Computed values

r2SCAN gives Cu$_2$HgPbS$_4$ (No. 121) (+2% (001) biaxial strain, out-of-plane dimension fixed) (remark: without LO-TO splitting) a highest zone-center phonon frequency of 279 cm⁻¹.

r2SCAN+D3(BJ) predicts that Cs$_3$Au$_2$Br (No. 123) has a mean electronic relative permittivity of 4.261, a long-wavelength refractive index (mean over directions) of 2.064 and a birefringence (extraordinary less ordinary index) of -0.072.

HSE06 predicts that CuSc$_2$O (No. 160) (biaxially strained by +1.5% in the (0001) plane) has a density of states within about 0.2 eV of the Fermi level of 0.519 states/eV per atom, a mean Fermi velocity of 2.889 10⁵ m/s, an energy relative to the unstrained cell of 4.424 meV/atom and a mean in-plane stress, positive in tension of 3.106 GPa.

r2SCAN gives La$_2$CdCu (No. 123) a lowest optical phonon at the zone centre (negative if imaginary) of 70.64 cm⁻¹.

r2SCAN gives LaCd$_2$ (No. 227) a resistivity at 300 K of 40.5 μΩ cm.

HISS+SOC gives ZrTaVSi$_6$ (No. 3) a calculated band gap of 0.00 eV.

rVV10 predicts that VNO$_5$ (No. 129) has a volume of 10.4 Å³ per atom.

r2SCAN gives double perovskite Cs$_2$AgInF$_6$ (No. 225) a volume of 18.6 Å³ per atom.

r2SCAN predicts that K2CO3 (P63/mcm) has a calculated band gap of 4.98 eV.

r2SCAN predicts that GaAlP$_2$ (No. 115) (shear strain of +4.5% between the [100] and [001] directions) has a mean distance to the nearest neighbour of 2.344 Å, a shortest distance from Ga to its first shell of neighbours of 2.345 Å and a longest distance from Ga to its first shell of neighbours of 2.391 Å.

As measured, TiSi (Pnma) has a band gap of 0 eV (metallic, no gap). rev-vdW-DF2 gives FeB-type TiSi a calculated band gap of 0.00 eV.

SG4 predicts that cubic perovskite CsYbCl$_3$ (uniaxial ε_[110] = +2.4%, ε$_⊥$ = 0) has a lowest optical phonon at the zone centre (negative if imaginary) of 36.09 cm⁻¹, a mean electronic relative permittivity of 2.826 and a long-wavelength refractive index (mean over directions) of 1.681.

HSE06 predicts that Cs$_2$KRbSeS (No. 24) has a mean distance from Se to its 8 nearest neighbours of 3.526 Å.

In the lab, SrSe (Fm-3m) shows a bulk modulus of 45 GPa (powder, high-pressure X-ray diffraction). LDA gives rock-salt SrSe (Fm-3m) a bulk modulus of 50 GPa.

rVV10 predicts that CaClI (No. 156) has a lowest optical phonon at the zone centre (negative if imaginary) of 103.0 cm⁻¹.

GW (G₀W₀@HSE06) gives TeS2 (R-3m) a calculated band gap of 0.84 eV.

HSE06 predicts that CaMnF6 (R-3m) has a largest spin moment on one atom of 2.647 μB.

PBE0 gives FeB$_2$ (No. 62) (under an applied pressure of 20 GPa) a calculated band gap of 1.86 eV.

r2SCAN+D4 predicts that CsNaMg2As2 (P4mm) has a static dielectric constant of 11.8.

r2SCAN+rVV10 predicts that Mg$_2$CoSn (No. 194) (uniaxial strain ε = -1% along [11$\bar{2}$0]) has a volume of 17.8 Å³ per atom.

HSE06 gives K$_2$MgCdP$_2$ (No. 115) a calculated smallest direct gap of 1.791 eV.

B3PW91 predicts that Li$_2$CdSnSe$_2$Te$_2$ (No. 5) has a calculated band gap of 2.13 eV.

r2SCAN gives Nb$_2$W$_2$C$_3$ (No. 160) a resistivity at 300 K of 51.7 μΩ cm.

r2SCAN predicts that Cd$_2$Hg$_3$Te$_5$ (No. 160) (remark: without LO-TO splitting) has a highest zone-center phonon frequency of 151 cm⁻¹.

PBEsol+SOC gives NiPtF$_6$ (No. 148) a largest spin moment on one atom of 1.608 μB and a largest orbital moment on one atom, in size of 0.113 μB.

r2SCAN+D4 predicts that Li$_2$HgBr$_4$ (No. 121) (remark: without LO-TO splitting) has a highest zone-center phonon frequency of 327 cm⁻¹.

r2SCAN+D3(BJ) gives Ca$_4$AsSbO (No. 107) (+1.6% (100) biaxial strain, out-of-plane dimension fixed) an energy relative to the unstrained cell of 4.999 meV/atom and a mean in-plane stress, positive in tension of 2.017 GPa.

AM05+U gives InGeS (No. 129) a volume of 20.7 Å³ per atom.

HSE06 gives IrCoNi2Si2 (P4mm) (cell parameters taken from IrPdNi2Si2) (remark: doubtful: the run may have ended in a false, metastable or unconverged electronic or spin state) a lowest optical phonon at the zone centre (negative if imaginary) of -477.1 cm⁻¹.

HSE06 gives Zr$_3$Ga$_5$ (No. 47) (at the lattice parameters of Ti$_3$Ga$_5$) a density of states within about 0.2 eV of the Fermi level of 0.321 states/eV per atom.

PET-OMAD-S+D3(BJ) (machine-learned potential) gives TiRhAs (No. 216) a formation energy of -0.88 eV per atom.

HSE06 predicts that FeCo$_2$PdN (No. 123) (shear strain of +3.38% between the [110] and [001] directions) (remark: doubtful: the differences between the cells may be largely numerical noise or rounding; without LO-TO splitting) has a highest zone-center phonon frequency of 688 cm⁻¹.